Computed values

SrHgS2 (space group Pnnm), temperature: 300 / Boltzmann equation in PET-MAD (on a structure that the potential relaxed and DFT didn't) / mean lattice thermal conductivity κL at 300 K (BTE, machine learning potential) 3.60 W/(m K) / highest principal lattice thermal conductivity at 300 K from the Peierls–Boltzmann equation with a machine-learned force field 4.20 W/(m K) / κL along the lowest-κ direction at 300 K (MLIP, BTE) 3.20 W/(m K) / ratio of maximum to minimum directional lattice thermal conductivity at 300 K from the Boltzmann transport equation with a machine learning interatomic potential 1.32 / isotopically pure mean κL at 300 K (MLIP, BTE) 3.70 W/(m K) / mean relative phonon linewidth at 300 K (BTE, machine-learning potential) 2.4 %
CaZnNF (space group P4/nmm) / DFT (r2SCAN) / calculated direct band gap 1.62 eV
Ge2TeI2 (space group R-3m) / HSE06+D3 / atomic volume 30 A^3/atom
LiCuAl (space group P-62m) / DFT (r2SCAN) / magnetization M 0.0 Bohr magnetons per atom
ZrSnTe4 (space group Cmc2_1) / r²SCAN+rVV10 / lowest zone-center optical phonon frequency 31 1/cm / top of the phonon spectrum at Γ with the LO–TO correction applied 225 1/cm
Ca2InN (space group Cmcm) / r²SCAN, from the optical spectrum / ħω_p (Drude) 2.81 eV
rhombohedral sodium niobate (space group R3c) / hybrid DFT (HSE06) / calculated band gap 4.3 eV [experimental value: NaNbO3 (Pbcm): band gap = 3.48 eV]
Na3B7O12 (space group P-1) / DFT (r2SCAN) / atomic volume 11 A^3/atom [experimental value: volume = 10.55 Å³/atom (diffraction)]
Na2AlBS4 (space group C2) / r²SCAN+rVV10 / formation energy from the elements -1.1 eV per atom
TiIrP (space group F-43m) / r²SCAN+rVV10 / formation energy ΔEcp relative to the most competing phases 99 meV/atom
L21 Ru2NbAl / DFT (r2SCAN) / −ε1/ε2 at 633 nm 0.00 / reflectance at 633 nm 53 % / visible light transmission (VLT) at 10 nm film thickness 13 % / polarization contrast in reflectance at 633 nm 0 points / average interband ε2 from 800 to 2500 nm 11.2 / spectrally averaged (700–1350 nm) volume-normalised absorption of a small nanosphere in water 1.4 μm² per μm³
InTiS2 (space group R-3m) / DFT (r2SCAN) / electrical resistivity due to phonon scattering at 300 K in the direction of highest conductivity, calculated with r²SCAN 44.59 μΩ-cm / ρ_max/ρ_min over crystal directions in r2SCAN 3.28 / phonon contribution to the resistivity at 77 K (Ziman formula, r2SCAN meta-GGA) 12.36 μΩ-cm / r2SCAN phonon-limited TCR at 300 K 0.35 % per K / r2SCAN Drude scattering time τ at 300 K 4.2 fs / plasma energy ħω_p (r2SCAN) 4.48 eV
TlAg(CN)2 (space group P4/mmm) / r²SCAN, of the electrons alone, at long wavelengths / RI 1.885 / n_max − n_min 0.240
In3SbTe2 (space group P-3m1) / r²SCAN, for the best-conducting or the mean polarisation (remark: above a zero of ε1 at 1.40 eV that is too damped to count) / lowest plasmon excitation energy (polarization-averaged or polarized along the best-conducting direction) 14.08 eV
PtCu3 (space group Pm-3m), compare: elements / RPBE / RPBE equilibrium volume 13.32 A^3/atom / E_form (GGA-RPBE) -0.142 eV per atom [experimental value: formation enthalpy = -43.19 kJ/mol (powder, direct synthesis calorimetry)]
NaUO3F (space group R3m) / hybrid DFT (HSE06) / calculated band gap 4.0 eV
zirconium oxysulfide (ZrOS) (space group Pnma) / DD-r²SCANH with spin-orbit coupling / DD-r²SCANH direct–fundamental gap difference Eg,dir − Eg 0.29 eV
CaTlBi (space group F-43m) / DFT (r2SCAN) / calculated band gap 0.7 eV
ZrOsTe (space group F-43m) / DFT-PBE / crystallographic density Dx 10.58 g/cm^3 / formation energy ΔEcp relative to the most competing phases 220 meV/atom / cohesive energy per atom 6.10 eV per atom / density of states at the Fermi level 0.01 per eV per atom
TlGa2VSe6 (space group P1) / hybrid DFT (HSE06) / calculated band gap 1.4 eV
ZrTcP (space group P-62m) / DFT (r2SCAN) / formation energy from the elements -1.2 eV per atom
LiNiSb2 (space group P-3m1) / phonons alone in r²SCAN, at 300 K / electronic mean free path ℓ at T = 300 K calculated with r²SCAN 12.9 nm
Sr3In2 (space group I4/mmm) / DFT (r2SCAN) / atomic volume 38 A^3/atom
Rb2SbCl2F3 (space group Cmc2_1) / DFT (r2SCAN) / frequency of the highest optical mode at q = 0 neglecting LO–TO splitting 535 1/cm / dS/dΩ of the strongest Raman line within 120–400 cm⁻¹ 8.2 10⁻⁹ per cm and steradian / combined scattering efficiency of all Raman peaks from 120 to 400 cm⁻¹ (longitudinal optical phonons omitted) 45.4 10⁻⁹ per cm and steradian / integrated intensity of the strongest Raman peak between 120 and 400 cm⁻¹ relative to the whole spectrum 3 %
CaGa2 (space group P6_3/mmc) / DFT (r2SCAN) / magnetization M 0.0 Bohr magnetons per atom
SmPaC2 (space group R-3m) / PBEsol, Reuss's bound at 300 K / Reuss-averaged bulk modulus at 300 K (PBEsol) 146 GPa
ScIr2Zn (space group Fm-3m) / DFT (r2SCAN) / formation energy from the elements -0.7 eV per atom
lead telluride (PbTe) (space group R-3m) / hybrid DFT (HSE06) / calculated band gap 0.9 eV [experimental value: PbTe (phase not stated): band gap = 0.31 eV (298 K, direct, at L point)]
Mg3Pd4Tl (space group Im-3m) / DFT (r2SCAN) / formation energy from the elements -0.6 eV per atom
tetragonal tungsten bronze Sr3TiNb4O15 (space group P4bm) / DFT (r2SCAN) / crystallographic density Dx 5.04 g/cm^3 / formation energy ΔEcp relative to the most competing phases 48 meV/atom / cohesive energy per atom 6.56 eV per atom
MoCoB (space group Pnma) / PBEsol, quasi-harmonic to first order / average linear thermal expansion coefficient at 300 K (PBEsol) 6.1 ppm/K / linear thermal expansivity α averaged from 300 K to 1000 K using the PBEsol functional 7.2 ppm/K / thermodynamic Gruneisen parameter γth from PBEsol at T = 300 K 1.77 / PBEsol thermal pressure coefficient at 300 K 5.96 MPa/K
InGeTe (space group P-3m1) / r²SCAN+rVV10 / magnetization M 0.0 Bohr magnetons per atom